First-principles data

1. B2 LuAu [Pm-3m], +3% biaxial strain in the (001) plane, other dimensions held: r²SCAN resistivity from phonons at 300 K (in the basal plane) 24.16 μΩ cm, resistivity from phonons at 300 K (along c) 24.68 μΩ cm, electron-phonon coupling constant λ 0.636, electrons' mean free path at 300 K 4.844 nm
2. bcc Ta, under biaxial strain of +1% in the (001) plane, other dimensions fixed: r²SCAN resistivity from phonons at 300 K (in the basal plane) 15.79 μΩ cm, resistivity from phonons at 300 K (along c) 15.48 μΩ cm, electron-phonon coupling constant λ 1.064, electrons' mean free path at 300 K 3.143 nm; vs experimental value: unstrained Ta (Im-3m): resistivity = 13.4 μΩ cm (293 K), electron–phonon coupling constant = 0.69 (empirical, from tunnelling or Tc measurements); unstrained Ta (bcc, Im-3m): resistivity = 13 μΩ cm (298 K)
3. ScS [P63/mmc]: r²SCAN resistivity from phonons at 300 K (in the basal plane) 34.20 μΩ cm, resistivity from phonons at 300 K (along c) 19.69 μΩ cm, electron-phonon coupling constant λ 0.342, electrons' mean free path at 300 K 5.783 nm; vs experimental value: ScS (Fm-3m): resistivity = 20 μΩ cm (300 K); ScS (rocksalt, Fm-3m): electron–phonon coupling constant = 0.61 (ceramic, by McMillan's formula, specific heat with McMillan formula)
4. AlB2-type YB2, 3 GPa: GGA-PBEsol resistivity from phonons at 300 K (in the basal plane) 11.64 μΩ cm, resistivity from phonons at 300 K (along c) 14.47 μΩ cm, electron-phonon coupling constant λ 0.377, electrons' mean free path at 300 K 10.37 nm; vs experimental value: YB2 (AlB2 type, P6/mmm) at ambient pressure: resistivity = 39 μΩ cm (single crystal, in the basal plane); YB2 (P6/mmm) at ambient pressure: resistivity = 39 μΩ cm (298 K)
5. AlNb2C MAX phase [P63/mmc]: r²SCAN resistivity from phonons at 300 K (in the basal plane) 11.81 μΩ cm, resistivity from phonons at 300 K (along c) 59.93 μΩ cm, electron-phonon coupling constant λ 0.345, electrons' mean free path at 300 K 8.960 nm; vs experimental value: resistivity = 29 μΩ cm (300 K)
6. α-Pt2Si, 6 GPa: GGA-PBEsol resistivity from phonons at 300 K (in the basal plane) 4.406 μΩ cm, resistivity from phonons at 300 K (along c) 3.298 μΩ cm, electron-phonon coupling constant λ 0.262, electrons' mean free path at 300 K 38.59 nm; vs experimental value: Pt2Si (I4/mmm): resistivity = 35.2 μΩ cm (film, 295 K, four-point probe)
7. 211 MAX phase AlTi2C, -0.75% biaxial strain parallel to (0001): GGA-PBEsol resistivity from phonons at 300 K (in the basal plane) 8.347 μΩ cm, resistivity from phonons at 300 K (along c) 33.63 μΩ cm, electron-phonon coupling constant λ 0.153, electrons' mean free path at 300 K 15.98 nm; vs experimental value: unstrained AlTi2C (P63/mmc): resistivity = 23 μΩ cm (300 K), resistivity = 40 μΩ cm (ceramic)
8. V2C [P-3m1]: r²SCAN resistivity from phonons at 300 K (in the basal plane) 24.34 μΩ cm, resistivity from phonons at 300 K (along c) 20.27 μΩ cm, electron-phonon coupling constant λ 0.169, electrons' mean free path at 300 K 11.14 nm
9. BaRh2P2 [I4/mmm]: GGA-PBEsol resistivity from phonons at 300 K (in the basal plane) 30.07 μΩ cm, resistivity from phonons at 300 K (along c) 36.81 μΩ cm, electron-phonon coupling constant λ 0.488, electrons' mean free path at 300 K 4.643 nm
10. Pd, uniaxial strain ∥ [001]: +2.4%: GGA-PBEsol resistivity from phonons at 300 K (in the basal plane) 8.533 μΩ cm, resistivity from phonons at 300 K (along c) 8.292 μΩ cm, electron-phonon coupling constant λ 0.356, electrons' mean free path at 300 K 7.237 nm; vs experimental value: unstrained Pd (Fm-3m): resistivity = 10.8 μΩ cm (293 K); unstrained Pd (fcc, Fm-3m): resistivity = 10.2 μΩ cm (298 K)
11. 211 MAX phase AlV2C, 12 GPa: GGA-PBEsol resistivity from phonons at 300 K (in the basal plane) 10.18 μΩ cm, resistivity from phonons at 300 K (along c) 50.08 μΩ cm, electron-phonon coupling constant λ 0.272, electrons' mean free path at 300 K 9.001 nm; vs experimental value: AlV2C (P63/mmc) at ambient pressure: resistivity = 25 μΩ cm (300 K), resistivity = 26 μΩ cm (295 K)
12. B2 LaMg, uniaxial strain ∥ [001]: +2%: GGA-PBEsol resistivity from phonons at 300 K (in the basal plane) 42.20 μΩ cm, resistivity from phonons at 300 K (along c) 41.24 μΩ cm, electrons' mean free path at 300 K 3.703 nm
13. B2 ZnY, uniaxial strain ∥ [001]: +1.5%: r²SCAN resistivity from phonons at 300 K (in the basal plane) 43.22 μΩ cm, resistivity from phonons at 300 K (along c) 36.51 μΩ cm, electron-phonon coupling constant λ 0.566, electrons' mean free path at 300 K 3.073 nm; vs experimental value: unstrained ZnY (β' (ordered beta-brass type), Pm-3m): resistivity = 30 μΩ cm (single crystal, 298 K, approximate value)
14. RhO2 [P42/mnm], at 3 GPa: GGA-PBEsol resistivity from phonons at 300 K (in the basal plane) 9.097 μΩ cm, resistivity from phonons at 300 K (along c) 12.02 μΩ cm, electron-phonon coupling constant λ 0.171, electrons' mean free path at 300 K 12.28 nm; vs experimental value: RhO2 (P42/mnm): resistivity = 80 μΩ cm (film, 295 K)
15. hcp Zn, under biaxial strain of +2.4% in the (0001) plane, other dimensions fixed: r²SCAN resistivity from phonons at 300 K (in the basal plane) 8.955 μΩ cm, resistivity from phonons at 300 K (along c) 7.268 μΩ cm, electron-phonon coupling constant λ 0.554, electrons' mean free path at 300 K 12.31 nm; vs experimental value: unstrained Zn (P63/mmc): resistivity = 5.91 μΩ cm (in the basal plane, 298 K), resistivity = 6.13 μΩ cm (along c, 298 K); unstrained Zn (hcp, P63/mmc): electron–phonon coupling constant = 0.38
16. rutile IrO2, 1.5 GPa: GGA-PBEsol resistivity from phonons at 300 K (in the basal plane) 6.834 μΩ cm, resistivity from phonons at 300 K (along c) 11.10 μΩ cm, electron-phonon coupling constant λ 0.156, electrons' mean free path at 300 K 16.52 nm; vs experimental value: IrO2 (rutile, P42/mnm) at ambient pressure: resistivity = 28 μΩ cm (single crystal, in the basal plane, 300 K, resistivity), resistivity = 49 μΩ cm (single crystal, along c, 300 K, resistivity)
17. AlB2-type TiB2 [P6/mmm], -1.5% biaxial strain parallel to (0001): GGA-PBEsol resistivity from phonons at 300 K (in the basal plane) 5.016 μΩ cm, resistivity from phonons at 300 K (along c) 6.500 μΩ cm, electron-phonon coupling constant λ 0.099, electrons' mean free path at 300 K 44.95 nm; vs experimental value: unstrained TiB2 (P6/mmm): resistivity = 6.7 μΩ cm (single crystal, 298 K, 16.5 and 90 deg to growth axis), resistivity = 6.5 μΩ cm (single crystal, along c, 293 K)
18. VNbN2 [P-6m2]: GGA-PBEsol resistivity from phonons at 300 K (in the basal plane) 19.70 μΩ cm, resistivity from phonons at 300 K (along c) 19.47 μΩ cm, electron-phonon coupling constant λ 0.210, electrons' mean free path at 300 K 10.72 nm
19. Al3Pt2 [P-3m1], -3% biaxial strain parallel to (0001): GGA-PBEsol resistivity from phonons at 300 K (in the basal plane) 5.143 μΩ cm, resistivity from phonons at 300 K (along c) 8.864 μΩ cm, electron-phonon coupling constant λ 0.165, electrons' mean free path at 300 K 30.93 nm
20. AlB2-type ScB2 [P6/mmm]: GGA-PBEsol resistivity from phonons at 300 K (in the basal plane) 7.457 μΩ cm, resistivity from phonons at 300 K (along c) 8.711 μΩ cm, electron-phonon coupling constant λ 0.303, electrons' mean free path at 300 K 13.80 nm; vs experimental value: resistivity = 55 μΩ cm, resistivity = 15 μΩ cm (295 K)
21. C15 W2Hf, ε = +1% along [111], all other strain components zero: GGA-PBEsol resistivity from phonons at 300 K (in the basal plane) 11.29 μΩ cm, resistivity from phonons at 300 K (along c) 11.39 μΩ cm, electron-phonon coupling constant λ 0.211, electrons' mean free path at 300 K 15.05 nm
22. CuZr [P4/nmm]: GGA-PBEsol resistivity from phonons at 300 K (in the basal plane) 15.70 μΩ cm, resistivity from phonons at 300 K (along c) 19.96 μΩ cm, electron-phonon coupling constant λ 0.378, electrons' mean free path at 300 K 6.735 nm; vs experimental value: CuZr (amorphous): resistivity = 178 μΩ cm (metallic glass)
23. TaTiC2 [R3m]: GGA-PBEsol resistivity from phonons at 300 K (in the basal plane) 22.12 μΩ cm, resistivity from phonons at 300 K (along c) 18.30 μΩ cm, electron-phonon coupling constant λ 0.418, electrons' mean free path at 300 K 7.117 nm
24. Mo2CGe [P63/mmc]: GGA-PBEsol resistivity from phonons at 300 K (in the basal plane) 28.73 μΩ cm, resistivity from phonons at 300 K (along c) 38.92 μΩ cm, electron-phonon coupling constant λ 0.793, electrons' mean free path at 300 K 3.214 nm
25. AlSc2 [P63/mmc]: GGA-PBEsol (remark: doubtful) resistivity from phonons at 300 K (in the basal plane) 126.4 μΩ cm, resistivity from phonons at 300 K (along c) 45.34 μΩ cm, electron-phonon coupling constant λ 0.597, electrons' mean free path at 300 K 1.847 nm
26. C15 TaV2 [Fd-3m], +2% biaxial strain in the (001) plane: GGA-PBEsol resistivity from phonons at 300 K (in the basal plane) 87.64 μΩ cm, resistivity from phonons at 300 K (along c) 75.75 μΩ cm, electron-phonon coupling constant λ 0.779, electrons' mean free path at 300 K 1.729 nm
27. D022 Al3Ta: GGA-PBEsol (remark: doubtful) resistivity from phonons at 300 K (in the basal plane) 24.32 μΩ cm, resistivity from phonons at 300 K (along c) 22.43 μΩ cm, electron-phonon coupling constant λ 0.120, electrons' mean free path at 300 K 30.05 nm; vs experimental value: resistivity = 141.9 μΩ cm
28. WC-type NbN [P-6m2], 3 GPa: GGA-PBEsol (remark: doubtful) resistivity from phonons at 300 K (in the basal plane) 26.29 μΩ cm, resistivity from phonons at 300 K (along c) 37.10 μΩ cm, electron-phonon coupling constant λ 0.102, electrons' mean free path at 300 K 21.55 nm; vs experimental value: NbN (Fm-3m) at ambient pressure: electron–phonon coupling constant = 0.906 (by McMillan's formula); NbN (phase not stated) at ambient pressure: resistivity = 78 μΩ cm, resistivity = 58 μΩ cm
29. Al2LaGe2 [P-3m1], uniaxial strain ∥ [0001]: -1%: GGA-PBEsol resistivity from phonons at 300 K (in the basal plane) 15.51 μΩ cm, resistivity from phonons at 300 K (along c) 94.76 μΩ cm, electron-phonon coupling constant λ 0.335, electrons' mean free path at 300 K 8.395 nm
30. hcp Li [P63/mmc]: GGA-PBEsol resistivity from phonons at 300 K (in the basal plane) 9.958 μΩ cm, resistivity from phonons at 300 K (along c) 10.04 μΩ cm, electron-phonon coupling constant λ 0.365, electrons' mean free path at 300 K 10.37 nm; vs experimental value: Li (Im-3m): resistivity = 8.55 μΩ cm (273 K, conductivity); Li (bcc, Im-3m): resistivity = 8.55 μΩ cm (273 K); Li (phase not stated): electron–phonon coupling constant = 0.25 (point-contact (transport-like) lambda, free-electron model, point-contact spectroscopy)
31. hcp Y [P63/mmc]: GGA-PBEsol resistivity from phonons at 300 K (in the basal plane) 70.56 μΩ cm, resistivity from phonons at 300 K (along c) 32.64 μΩ cm, electron-phonon coupling constant λ 0.665, electrons' mean free path at 300 K 2.175 nm; vs experimental value: resistivity = 72.5 μΩ cm (in the basal plane, 295 K, handbook value), resistivity = 35.5 μΩ cm (along c, 295 K, handbook value), electron–phonon coupling constant = 0.3 (α)
32. L12 In3Y, under biaxial strain of -4.5% in the (001) plane, other dimensions fixed: GGA-PBEsol resistivity from phonons at 300 K (in the basal plane) 8.883 μΩ cm, resistivity from phonons at 300 K (along c) 10.61 μΩ cm, electron-phonon coupling constant λ 0.331, electrons' mean free path at 300 K 13.30 nm; vs experimental value: unstrained In3Y (Pm-3m): resistivity = 8 μΩ cm (single crystal, 295 K, four-wire resistance)